Computed values

1. scheelite-type BaMoO₄ (space group #88): vdW-DF-cx bulk modulus K 63 GPa; vs experiment: bulk modulus 56 GPa (scheelite, high-pressure synchrotron powder X-ray diffraction)
2. ilmenite FeTiO3 (space group R-3): B3LYP spin magnetic moment of Fe 3.36 μ_B; vs experiment: ordered moment 4 μB (ilmenite, for Fe)
3. wurtzite GaN: RPBE C33 337 GPa, C44 87.0 GPa, C66 102 GPa; vs experiment: C33 398 GPa (single crystal, 300 K), C44 105 GPa (wurtzite, single crystal, bulk), C66 118 GPa (wurtzite, single crystal, GaN substrate)
4. orthorhombic SmCrO₃: optB88-vdW formation energy -3.06 eV atom⁻¹